Calculated properties

crystal; space group; case; method; remark; result; experiment
thenardite (sodium sulphate); -; -; PBE+D3; -; "cell length a 5.867 Å; unit cell dimension b 9.767 Å; lattice parameter c 12.330 Å"; a = 5.86 Å (oF56, on the paper's own axes)
filled skutterudite LaRu4Sb12; -; -; DFT (PBE); -; bulk modulus B 95 GPa; bulk modulus 98 GPa (filled skutterudite)
zirconium tin carbide MAX phase; -; -; optB86b-vdW; -; V/N 17.9 Å³ per atom; -
B2 ScRh; Pm-3m, No. 221; -; vdW-DF3-opt2; -; cell length a 3.200 Å; a = 3.204 Å (diffraction)
Heusler Pd2TiSn; Fm-3m, No. 225; -; optB86b-vdW; -; V/N 16.5 Å³ per atom; -
orthorhombic Ag8SiS6; -; -; optB88-vdW; it relaxed far from the starting structure; formation enthalpy -0.23 eV per atom; -
calcium fluoride; Fm-3m, No. 225; -; HSEsol; of the electrons alone, at long wavelengths; "n 1.46; birefringence magnitude 0.000"; "refractive index 1.43 (typical value); CaF2 (Fm-3m): size of the birefringence 0.0025 (evaporated film, from columnar microstructure, optic axis normal to film)"
calcium magnesium silicide; Pnma, No. 62; -; PBE0; -; formation enthalpy -0.48 eV per atom; -
rock salt zirconium carbide; -; -; optB86b-vdW; -; formation enthalpy -0.97 eV per atom; formation enthalpy -47.8 kcal/mol, or -1.04 eV/atom
cubic Laves phase LaPt2; -; -; RPBE; -; formation enthalpy -1.06 eV per atom; -
Ag2VI3O11; Pbca, No. 61; -; PBE0; -; calculated band gap Eg 3.47 eV; -
1T-titanium diselenide; P-3m1, No. 164; -; revPBE; it relaxed far from the starting structure; V/N 33.5 Å³ per atom; volume 21.80 Å³/atom (diffraction)
rock salt yttrium antimonide; Fm-3m, No. 225; -; DFT (PBE); -; V/N 29.9 Å³ per atom; volume 29.28 Å³/atom (diffraction)
spinel tin nitride; -; -; AM05; -; cell length a 9.035 Å; a = 9.037 Å (γ, spinel)
RbTbSe2; R-3m, No. 166; based on the r²SCAN-rVV10 crystal structure; r²SCAN0; 4f levels left out; calculated direct band gap 4.45 eV; -
B2 IrAl; Pm-3m; -; r²SCAN+rVV10, corrected for spin-orbit coupling; -; formation enthalpy -0.99 eV per atom; formation enthalpy -185.5 kJ/mol (powder, direct synthesis calorimetry)